Calculated properties

Q: What does MS2 give for Na2MoO4 (sodium molybdenum oxide) [Fd-3m, No. 227]?
A: The formation energy is -2.1 eV/atom.
In the lab, it shows a formation enthalpy of -364 kcal/mol, or -2.25 eV/atom (298 K).

Task: estimate the HSEsol result for hexagonal GaN.
Answer: total (electronic + ionic) dielectric constant 9
Measurements on it find a static permittivity of 8.9 (wurtzite, 298 K).

Q: What does r²SCAN give for double perovskite TaYSr2O6?
A: The formation energy is -3.5 eV/atom.

Q: What does BLYP give for rock-salt AgF?
A: The calculated band gap Eg is 0.0 eV.
Experiment gives it a band gap of 2.8 eV (4.8 K).

Task: estimate the HSE06+D3 result for LiCu3TiS4 (lithium copper titanium sulfide) [P-43m, No. 215].
Answer: cell volume per atom 17 Å^3/atom

Q: What does revPBE+D3 give for tetragonal FeTe [P4/nmm]?
A: The local spin moment on Fe is 2.06 μB.
Experimentally, FeTe (P4/nmm) has an ordered moment of 2 μB (for Fe).

Q: What does r2SCAN-L give for Co3S4 (cobalt sulfide) [Fd-3m, No. 227]?
A: The formation energy is -0.5 eV/atom.
In experiments on it, the formation enthalpy is -358.99 kJ/mol, or -0.53152 eV/atom (298 K).

Q: What does SCAN give for γ-Ge3N4 [Fd-3m, No. 227]?
A: The stiffness matrix element C33 is 399 GPa, the stiffness matrix element C44 is 242 GPa and the stiffness matrix element C66 is 242 GPa.